Calculated properties

When PdCuSn4 (space group P4/mmm) is calculated with PBEsol, the DOS near EF (about ±0.2 eV) is 0.347 states/eV per atom.
When fluorite-type PtSn2 (space group Fm-3m) (+6.75% shear strain between [110] and [001]) is calculated with r2SCAN, the DOS near EF (about ±0.2 eV) is 0.333 states/eV per atom, the average Fermi velocity is 8.673 10⁵ m/s, the strain energy Es is 8.698 meV/atom and the shear stress is 1.865 GPa.
We ran rVV10 on C4H10N4S2 (space group P21/c, No. 14) and found that its hole effective mass mh* harmonically averaged over directions is 2.134 mₑ.
We ran r2SCAN on Ba3GeO (space group Pnma, No. 62) (applied [001]–[100] shear of +2.4%) and found that its nearest-neighbor distance averaged over all atoms is 2.852 Å, its min. O–1NN distance is 2.714 Å and its maximum distance from O to its first-shell neighbors is 2.775 Å.
We ran rVV10 on C3H7SbO2 (space group P-1, No. 2) and found that its volume per atom is 11.4 Å³ per atom.
We ran PET-MAD-S 1.6 (machine-learned potential) on Pt3Al (space group Pm-3m, No. 221) (-2% biaxial strain parallel to (111)) and found that its volume per atom is 14.4 Å³ per atom.
We ran HSE06 on NaLiBeGeSe4 (space group I-4, No. 82) (+1% [001] uniaxial strain) and found that its cell length a is 6.192 Å, its lattice constant c is 9.672 Å, its volumetric mass density is 3.828 g/cm^3, its nearest-neighbor distance averaged over all atoms is 2.385 Å, its min. Se–1NN distance is 2.249 Å and its maximum distance from Se to its first-shell neighbors is 2.825 Å.
When TaRh6Al5 (space group Cmmm, No. 65) is calculated with SCAN+rVV10, the DOS near EF (about ±0.4 eV) is 0.543 states/eV per atom.
We ran PBEsol on CaCd2AsSb (space group P3m1, No. 156) and found that its lowest optical phonon frequency at Γ (imaginary shown as negative) is 53.98 cm^-1.
When Cs2TcFCl5 (space group I4mm, No. 107) is calculated with r2SCAN+SOC, the heat of formation is -1.72 eV per atom.
When YbCoIn5 (space group P4/mmm, No. 123) is calculated with PBEsol, the cell length a is 4.498 Å, the lattice constant c is 7.391 Å, the volumetric mass density is 8.950 g/cm^3 and the nearest-neighbor distance averaged over all atoms is 2.818 Å. Measurements on it find a = 4.559, c = 7.433 Å (diffraction).
We ran HSE06+D3(BJ) on GeBi6Te10 (space group R-3m, No. 166) ((0001) in-plane biaxial strain of -3.6%, no out-of-plane cell relaxation) and found that its theoretical lowest direct band-gap energy E_dir is 0.960 eV.
We ran r2SCAN on ordered Sc4Pt2CuZn0.5Cd0.5 (space group P2/m, No. 10) and found that its DOS near EF (about ±0.4 eV) is 0.582 states/eV per atom.
We ran SG4 on PdNb2Se6 (space group C2/m, No. 12) (-1.5% biaxial strain parallel to (100)) and found that its DOS near EF (about ±0.2 eV) is 0.231 states/eV per atom.
We ran LDA on cubic perovskite AgNiF3 (remark: doubtful: the run may have ended in a false, metastable or unconverged electronic or spin state) and found that its maximum site-projected spin moment is 0.000 μ_B.
When LiZrPdIn (space group P-43m, No. 215) is calculated with mBEEF, the theoretical bandgap is 0.00 eV.
We ran PET-MAD-S 1.6 (machine-learned potential) on SrAg2SiTe4 (space group I222, No. 23) and found that its lowest optical phonon frequency at Γ (imaginary shown as negative) is 32.57 cm^-1.
When ordered Ga0.5Al0.5As (space group P-4m2, No. 115) (applied [100]–[001] shear of +3.6%) is calculated with PBEsol (remark: without LO-TO splitting), the maximum zone-center phonon frequency (no LO-TO splitting) is 384 cm^-1.
When W2IrCo2Si4 (space group P3m1, No. 156) is calculated with r2SCAN, the K0 is 217 GPa.
When Ti2WP2 (space group P4/mbm, No. 127) is calculated with PBEsol, the DOS near EF (about ±0.2 eV) is 0.571 states/eV per atom, the polycrystalline shear modulus in the Voigt-Reuss-Hill approximation is 112.9 GPa, the isotropic Young's modulus in the Voigt–Reuss–Hill (VRH) scheme is 284.9 GPa, the elastic tensor component C11 is 352.8 GPa, the elastic tensor component C12 is 116.0 GPa and the elastic tensor component C13 is 142.9 GPa.
When Ba2BiTaO6 (space group R-3) (at 6 GPa) is calculated with DD-RSH-CAM, the theoretical bandgap is 4.04 eV. As measured, Ba2BiTaO6 (R-3) has a band gap of 3.2 eV (film, 40 nm, optical absorption).
We ran PET-OMat-S (machine-learned potential) on FeCoPtNi (space group P2/m, No. 10) and found that its lowest optical phonon frequency at Γ (imaginary shown as negative) is 91.26 cm^-1.
We ran PBEsol on triclinic CaGe2O5 and found that its volume per atom is 11.4 Å³ per atom. Experiment gives it a volume of 11.35 Å³/atom (diffraction).
When K3ScCo2O6 (space group Pnnm, No. 58) is calculated with r2SCAN, the net magnetic moment μ is 0.00 μB/atom.
When ordered Cu2Zn0.5Hg0.5SnSe2Te2 (space group Amm2, No. 38) is calculated with r2SCAN, the DOS near EF (about ±0.4 eV) is 0.158 states/eV per atom.
We ran r2SCAN+D3(BJ)-ATM on C3H12AlN (space group R3m) (at 1 GPa) (remark: doubtful) and found that its hole effective mass mh* harmonically averaged over directions is 3.291 mₑ.
When W2Zr3C5 (space group R-3m, No. 166) is calculated with r2SCAN, the volume per atom is 11.9 Å³ per atom.
We ran PBEsol on Fe3CoPd4 (space group P4/mmm, No. 123) and found that its volume per atom is 13.0 Å³ per atom.
When osmium tetrachloride (space group Cmmm, No. 65) (-1% biaxial strain parallel to (001)) is calculated with BEEF-vdW, the maximum site-projected spin moment is 1.364 μ_B, the strain energy Es is 0.897 meV/atom and the mean in-plane normal stress in the tension-positive convention is -0.295 GPa.
When Nb3ZnIn2 (space group P4/mmm, No. 123) is calculated with PBEsol, the lowest optical phonon frequency at Γ (imaginary shown as negative) is 75.41 cm^-1.
When Ru2CoNiSi4 (space group Cmmm, No. 65) is calculated with PBEsol, the heat of formation is -0.50 eV per atom.
We ran G0W0+BSE on carbonyl sulfide (space group R3m, No. 160) and found that its Eb (lowest direct exciton) is 4.196 eV, its lowest optically allowed excitonic transition energy is 7.616 eV and its index of refraction n at a wavelength of 589 nm accounting for electron-hole attraction is 1.579. When COS (R3m) is measured, the refractive index is 1.574 (film, at 670 nm, 50 K, two-angle laser interferometry).